| Formula | Space group | Functional | Remark | Volume [Å³ per atom] | measured |
|---|---|---|---|---|---|
| BaCoNiAs₂ | I-4m2, no. 119 | PBEsol | - | 19.2 | - |
| Sb4SeTe5 | C2/m | rev-vdW-DF2 | - | 31.8 | - |
| HfWN₂ | P-6m2, no. 187 | SevenNet-l3i5 (machine-learned potential) | doubtful: it relaxed to a cell whose proportions differ from the given one's by over 8% | 11.0 | - |
| TaNbP2O10 | P4mm | LAK | - | 12.1 | - |
| CoIr₂Si₆ | Immm, no. 71 | LDA | - | 14.1 | - |
| Sc3AlN4 | P-43m | PBEsol | - | 13.2 | - |
| GaScIn₂N₄ | P1, no. 1 | PET-MAD-S 1.6+D3(BJ) (machine-learned potential) | - | 14.1 | - |
| NaH | Fm-3m | PBEsol+D3(BJ) | - | 12.9 | volume 14.53 Å³/atom (diffraction) |
| Th₂Al | I4/mcm, no. 140 | PBEsol | - | 27.0 | - |
| cubic perovskite CaSnO₃ | - | PBE | - | 13.4 | volume 12.28 Å³/atom (diffraction) |
| HgGeSe₂ | Pmn2₁, no. 31 | PBE | doubtful: it relaxed to a cell whose proportions differ from the given one's by over 8% | 26.7 | - |
| β-quartz GeO₂ | - | MACE-MPA-0+D3(BJ) (machine-learned potential) | - | 16.5 | GeO2 (P42/mnm): volume 9.20 Å³/atom (diffraction) |
| γ-ZrH | - | PET-MAD-S 1.6 (machine-learned potential) | - | 13.2 | volume 13.01 Å³/atom (diffraction) |
| AlIn₂GaN₄ | P-42m, no. 111 | r²SCAN+D3(BJ) | - | 13.0 | - |
| BiSbSe2Te | R3m | PBE+D3(BJ) | - | 28.9 | - |
| RbGaF₄ | I-4m2, no. 119 | PET-MAD-S 1.6 (machine-learned potential) | - | 17.4 | - |